{"formula": "KMg4Sb3", "sg": "#166", "case": "biaxial ε∥ = +3%, (0001) plane", "xc": "r2SCAN meta-GGA", "calculated lowest direct band-gap energy E_dir [eV]": 0.929}
{"formula": "In4GaP5", "sg": "I-4", "case": "-4.5% uniaxial strain along [100], other dimensions held", "lab value": "unstrained Ga0.2In0.8P (alloy, F-43m): band gap = 1.54 eV (single crystal, 300 K, direct, absorption)", "xc": "DFT (PBEsol)", "calculated lowest direct band-gap energy E_dir [eV]": 0.825}
{"formula": "Sb2Se3", "sg": "#167", "lab value": "Sb2Se3 (phase not stated): smallest direct gap = 1.17 eV (polycrystal, stoichiometric)", "xc": "DD-r2SCANH+SOC", "calculated lowest direct band-gap energy E_dir [eV]": 0.728}
{"formula": "MgCdSSe", "sg": "Pmm2", "case": "-0.8% biaxial strain in the (010) plane", "xc": "DD-RSH-CAM", "calculated lowest direct band-gap energy E_dir [eV]": 3.098}
{"formula": "LiZrRhSi", "sg": "#216", "xc": "r2SCAN meta-GGA", "calculated lowest direct band-gap energy E_dir [eV]": 2.156}
{"formula": "CuBS2", "sg": "I-42d", "case": "+1.5% uniaxial strain along [001]", "lab value": "CuBS2 (I-42d): optical gap = 3.61 eV (at an unstated temperature, by diffuse reflectance, on a powder)", "xc": "PBEsol+D3", "calculated lowest direct band-gap energy E_dir [eV]": 1.773}
{"formula": "Ca2InSbO6", "sg": "C2/m", "lab value": "Ca2InSbO6 (P21/c): band gap = 4.5 eV (powder, diffuse reflectance)", "xc": "mBJ", "calculated lowest direct band-gap energy E_dir [eV]": 4.125}
{"formula": "B1 BeO", "lab value": "BeO (P63mc): band gap = 10.59 eV (ground-state structure, not zinc-blende)", "xc": "evGW0@PBEsol", "calculated lowest direct band-gap energy E_dir [eV]": 11.51}